| crystal | symmetry | case | method | remark | V/N [Å³/atom] | experiment |
|---|---|---|---|---|---|---|
| ordered In$_{0.8}$Al$_{0.2}$Sb$_{0.6}$P$_{0.4}$ | No. 8 | - | r2SCAN | - | 30 | - |
| CuCdAs | No. 186 | - | PET-MAD-S 1.6 (machine-learned potential) | - | 21 | - |
| MgPbSn$_2$Te$_4$ | No. 10 | - | PBEsol | - | 31 | - |
| CsTaAs$_2$ | No. 122 | - | PET-MAD-S 1.6 (machine-learned potential) | doubtful: it relaxed to a cell whose proportions differ from the given one's by over 8% | 36 | - |
| Hf$_2$Ta$_3$Pt | No. 166 | - | HSE06 | - | 19 | - |
| Rb$_2$NaLuF$_6$ | No. 87 | - | SevenNet-l3i5 (machine-learned potential) | - | 18 | - |
| Ba$_3$MgO$_4$ | No. 65 | - | r²SCAN+D3(BJ) | - | 18 | - |
| HgI | I4/mmm | - | HSE06+D3(BJ) | - | 39 | volume 34.92 Å³/atom (150 K, diffraction) |
| TiNbMoAl | P4mm | - | r²SCAN+SOC | - | 16 | - |
| Y2AlSi2 | Immm | +1% biaxial strain in the (001) plane | PBEsol | - | 20 | unstrained Y2AlSi2 (Immm): volume 20.17 Å³/atom (diffraction) |
| InSn2 | C2/m | - | PBEsol | - | 26 | - |
| RbNa2OCl | P4/mbm | - | MACE-MPA-0+D3(BJ) (machine-learned potential) | doubtful | 23 | - |
| Cd3Hg2Se5 | R3m | +0.5% biaxial strain in the (10-10) plane | PBEsol | - | 29 | - |
| AlPTe$_3$Se | No. 1 | - | r²SCAN+D3(BJ)-ATM | - | 31 | - |
| K2NaCuF6 | Fm-3m | - | HSE06 | - | 14 | - |
| ordered Si$_{1.5}$Ge$_{0.5}$C | No. 119 | +3% (100) biaxial strain | N12 | - | 13 | - |